r²SCAN run on Li₂MoNF₅ (#2) finished: density = 3.02 g/cm³, energy above competing phases = 45 meV/atom, cohesive energy = 4.55 eV/atom
GGA-PBE run on nickel zinc boride Ni₅ZnB₄ (#12) finished: magnetic moment = 0.00 μB/atom
GGA-PBE run on La₂O₂Se (#164) finished: density = 6.17 g/cm³, energy above competing phases = -102 meV/atom, cohesive energy = 6.56 eV/atom
HSE run on cesium copper zirconium selenide CsCuZrSe₃ (#63) finished: volume = 27.2 Å³/atom [experiment: volume = 26.32 Å³/atom (153 K, diffraction)]